Computed values

crystal & symmetry & case & method & remark & result & expt. \\
\hline
Bi$_{3}$YO$_{4}$Se$_{2}$ & #38 & - & r2SCAN meta-GGA & - & ε$_{s}$ 96.3 & - \\
Pt$_{2}$CdZn intermetallic & #47 & - & DFT (PBEsol) & - & electrical resistivity at 300 K 3.7 μΩ-cm & - \\
cubic perovskite potassium zinc trifluoride & - & +3% (001) biaxial strain & r2SCAN meta-GGA & - & V/N 13.8 Å^3/atom & unstrained KZnF3 (Pm-3m): volume = 13.29 Å³/atom (diffraction) \\
Au2NiSn & P4/mmm & - & MS-B86bl & - & density of states N(E) averaged over approximately E$_{F}$ ± 0.2 eV 0.615 states/eV per atom; Fermi velocity averaged over the Fermi surface 5.298 10⁵ m/s & - \\
Re2GaC & R3m & - & optPBE-vdW & without LO-TO splitting & highest phonon wavenumber at q = 0 (without LO–TO splitting) 649 1/cm & - \\
Sc3In2AlN6 & P2/m & - & HSE06 hybrid DFT & - & theoretical minimum direct energy gap 2.130 eV & - \\
rubidium palladium sulfide Rb$_{2}$PdS$_{2}$ & #71 & - & DFT (PBEsol) & - & ε$_{s}$ 9.3 & - \\
Pt$_{3}$Co$_{3}$Ru$_{3}$VTa$_{2}$ & #2 & - & r2SCAN meta-GGA & - & density 15.06 g/cc; mean nearest-neighbor separation 2.602 Å; cell length a 5.264 Å; cell parameter along the b axis 5.409 Å; lattice parameter c 6.560 Å; average nearest-neighbor distance around V (CN = 12) 2.659 Å & - \\
SrCaMg$_{3}$Ga intermetallic & #160 & - & HSE06 hybrid DFT & - & theoretical E$_{gap}$ 0.00 eV & - \\
YCu2Si & P63/mmc & - & r2SCAN+SOC & - & ΔH$_{f}$ -0.48 eV atom⁻¹ & - \\
HfTiZn2 & P4mm & - & PET-MAD-S 1.6 (machine-learned potential) & - & G$_{H}$ 52.22 GPa; VRH Young's modulus 132.5 GPa; elastic stiffness constant C$_{11}$ 154.2 GPa; elastic stiffness constant C$_{12}$ 51.23 GPa; elastic stiffness constant C$_{13}$ 77.32 GPa; elastic stiffness constant C$_{33}$ 138.8 GPa & - \\
In$_{7}$N$_{3}$Sb$_{4}$ & #146 & - & HSE06 hybrid DFT & without LO-TO splitting & highest phonon wavenumber at q = 0 (without LO–TO splitting) 486 1/cm & - \\
SiS & Cmc21 & +3% biaxial strain in the (010) plane, other dimensions held & rVV10 & - & minimum optical phonon frequency ω$_{min}$ at the Γ point (imaginary modes negative) 36.50 1/cm & - \\
RhCu$_{2}$Al$_{3}$ intermetallic & #164 & - & r2SCAN meta-GGA & - & ΔH$_{f}$ -0.56 eV atom⁻¹ & - \\
Ruddlesden-Popper ZrBa$_{2}$O$_{4}$ & - & - & r2SCAN meta-GGA & - & minimum optical phonon frequency ω$_{min}$ at the Γ point (imaginary modes negative) 82.52 1/cm; Tr(κ$_{L}$)/3 at 300 K 3.792 W/mK; in-plane (⊥ c) lattice thermal conductivity at 300 K 4.125 W/mK; κ$_{l}$,avg (300 K, no isotope scattering) 3.807 W/mK & - \\
barium magnesium tin silicide BaMg$_{4}$Sn$_{2}$Si & #123 & - & HSE12 & - & V/N 26.2 Å^3/atom & - \\